| Formula | Space group | Case | Functional | Remark | Result | experiment |
|---|---|---|---|---|---|---|
| rhombohedral RbLaS2 | No. 166 | arsenic at the sulfur position (AsS), 1 in 14 | vdW-DF-cx | - | net spin magnetization integrated over the cell 1 μ_B; largest on-site spin moment 0.583 μ_B | - |
| trigonal HfSSe | No. 156 | two-dimensional crystal, 3 layers | PBE+D3(BJ) | - | IP 5.67 eV | - |
| B-phase vanadium(IV) oxide | - | - | GGA-PBE | - | volume 11.4 Å^3/atom | volume 11.42 Å³/atom (diffraction) |
| As4Se5S | - | two-dimensional crystal | r²SCAN | - | IP 5.81 eV | - |
| monoclinic ZrPtS2Se2 | No. 6 | two-dimensional crystal, 1 layer | PBE0@PBE | - | calculated direct gap Eg,dir 2.490 eV | - |
| rhombohedral MgZnO2 | No. 166 | (10-10) surface plane, 5.2 Å film | HSE06@PBE | - | IP 5.40 eV | - |
| monoclinic SnGeO4 | No. 14 | (010) surface plane, 7.4 Å film | HSE06@PBE | - | calculated direct gap Eg,dir 2.579 eV | - |
| hexagonal TaSnS2 | No. 194 | neutral sulfur-site vacancy (VS), 32-atom cell, from the pure elements | PET-OMAD-S (machine-learned potential) | - | formation energy E_f 3.60 eV | - |
| orthorhombic ZrTiSi2 | No. 31 | (010) surface plane, 6.8 Å film | PET-OMat-S (machine-learned potential) | - | surface energy per unit area 2.21 J/m^2 | - |
| orthorhombic WMoSi4 | No. 65 | (010) surface plane, 15.6 Å film | GGA-PBE | doubtful: it includes the strain energy of another functional's geometry | surface energy per unit area 2.45 J/m^2 | - |
| cubic NaAg2 | No. 227 | neutral sodium-site vacancy (VNa), 24-atom cell | PBE+D3(BJ) | - | electronic DOS in a window of about ±0.4 eV centered on the Fermi energy 0.286 states/eV per atom | - |
| orthorhombic Ag2NiSn | No. 31 | (100) surface plane, 9.1 Å film | vdW-DF-C09 | doubtful | electronic DOS in a window of about ±0.2 eV centered on the Fermi energy 0.557 states/eV per atom | - |
| tetragonal Mg2SnSiN4 | No. 82 | neutral silicon-site vacancy (VSi), 40-atom cell, from the pure elements | PET-OMat-S (machine-learned potential) | - | formation energy E_f 11.28 eV | - |
| orthorhombic SrCu2O3 | No. 65 | (100) surface plane, 3.9 Å film | LDA | - | workfunction 4.80 eV | - |
| monoclinic WMo2S6 | No. 8 | - | PBE+D3(BJ) | - | calculated direct gap Eg,dir 1.348 eV | - |
| indium orthotantalate | - | (001)-oriented film, about 8 Å thick, with Se for the outermost O | GGA-PBEsol | - | average nearest-neighbour interatomic distance 2.078 Å; separation of the outermost nuclei along the surface normal 8.688 Å; distance from a substituted site to the nearest host atom in the film 2.445 Å | - |
| cubic lead nickel tungstate | No. 225 | - | GGA-PBEsol | - | net magnetic moment μ 0.20 Bohr magnetons per atom | - |
| L12 AlCo3 | - | - | MS2 | - | electronic DOS in a window of about ±0.4 eV centered on the Fermi energy 0.495 states/eV per atom; degree of spin polarisation around EF -37.28 %; largest on-site spin moment 1.370 μ_B | - |
| monoclinic CsRbPdBr3Cl3 | No. 5 | - | PET-OMAD-S+D3(BJ) (machine-learned potential) | - | K0 19 GPa | - |
| cubic Cd3ZnS4 | No. 215 | neutral cadmium-site vacancy (VCd), 32-atom cell | GGA-PBE | doubtful: the moment doesn't fit the electron count, so bands are partly filled on this k-mesh | net spin magnetization integrated over the cell 0.886 μ_B; largest on-site spin moment 0.094 μ_B | - |
| monoclinic HfTiSi2 | No. 11 | (010) surface plane, 3.7 Å film | GGA-PBEsol | - | electronic DOS in a window of about ±0.2 eV centered on the Fermi energy 0.732 states/eV per atom | - |
| monoclinic Pt3Se2Te4 | No. 8 | neutral tellurium-site vacancy (VTe) (site 3 of 4), 27-atom cell | r²SCAN | doubtful: the average over energy may be far from the value at the Fermi level itself, and can even change the other way | electronic DOS in a window of about ±0.4 eV centered on the Fermi energy 0.344 states/eV per atom | - |
| trigonal LaY2Al3O9 | No. 164 | - | GGA-PBE | doubtful: the cell and its end members may not have kept one structure | E_mix (ref. LaAlO3 and YAlO3, both Pm-3m) 3.127 meV atom⁻¹ | - |
| monoclinic zinc tungsten oxide | No. 13 | (001) surface plane, 7.5 Å film | HSE06@PBE | - | calculated energy gap 4.55 eV | - |
| rocksalt zirconium(III) nitride | No. 225 | (110) surface plane, 8.1 Å film | GGA-PBE | - | electronic DOS in a window of about ±0.2 eV centered on the Fermi energy 0.547 states/eV per atom | - |
| rutile (titanium(IV) oxide) | - | (001) surface plane, 5.8 Å film | LDA | - | average nearest-neighbour interatomic distance 1.778 Å; z_max − z_min of the slab's atomic positions 4.575 Å; minimum nearest-neighbour distance 1.757 Å | - |
| tetragonal Fe2Co3Ag3 | No. 99 | - | GGA-PBEsol | - | E_form 0.25 eV atom⁻¹ | - |
| TiSi | Cmmm | - | GGA-PBE | doubtful | avg. Fermi velocity vF 4.554 10⁵ m/s | - |
| CuSnO2 | P4mm | Li substituting for Cu, 1 in 8 | PET-OMat-S (machine-learned potential) | doubtful: it includes the strain energy of another functional's geometry | substitution energy E_sub -2.16 eV | - |
| Pt3SeS5 | - | two-dimensional crystal | GGA-PBE | doubtful | EA 4.68 eV | - |
| cubic Al3GaSb4 | No. 215 | - | HSE06@PBE | - | calculated energy gap 1.08 eV | - |
| tetragonal WMoGeSi3 | No. 99 | neutral tungsten on the silicon site (WSi) (next to 4 Ge, 4 Mo, 1 Si and 1 W), 24-atom cell | LDA | - | electronic DOS in a window of about ±0.4 eV centered on the Fermi energy 0.318 states/eV per atom | - |